First-principles data

[r2SCAN+U] ZnFeCrO4 [Imma]: vibrational free energy F_vib at T = 50 K = 70 meV/atom, vibrational free energy F_vib at T = 100 K = 69 meV/atom, vibrational free energy F_vib at T = 200 K = 62 meV/atom, vibrational free energy F_vib at T = 298 K = 48 meV/atom, vibrational free energy F_vib at T = 600 K = -30 meV/atom, vibrational free energy F_vib at T = 1000 K = -188 meV/atom
[r²SCAN] LiCaMgSiN3 [C2/m, monoclinic]: calculated band-gap energy = 3.46 eV; vs measured: LiCaMgSiN3 (C2/m): band gap 4.6 eV (powder, doped, UV/vis reflectance edge)